- A-type La2O3: GGA-PBEsol lattice constant a 3.905 Å, lattice constant c 6.036 Å, density 6.788 g/cm³, mean distance to the nearest neighbour 2.418 Å, mean distance from La to its 7 nearest neighbours 2.508 Å [experiment: a = 3.94, c = 6.13 Å (hexagonal), density = 6.51 g/cm³ (theoretical full density)]
- In7P5As2 (R3m, No. 160): GGA-PBE lattice constant a 4.261 Å, lattice constant c 73.03 Å
- Al2GaN3 (P3m1, No. 156), substitutional Cd on the Al site (site 1 of 4), 1 in 16: SevenNet-l3i5 (machine-learned potential) substitution energy 5.49 eV
- InGaN2 (I-42d), (110) surface, 6.8 Å film: HSE06@PBE calculated band gap 1.60 eV [experiment: In0.5Ga0.5N (alloy, wurtzite, P63mc): band gap = 1.75 eV (film, 295 K, optical absorption)]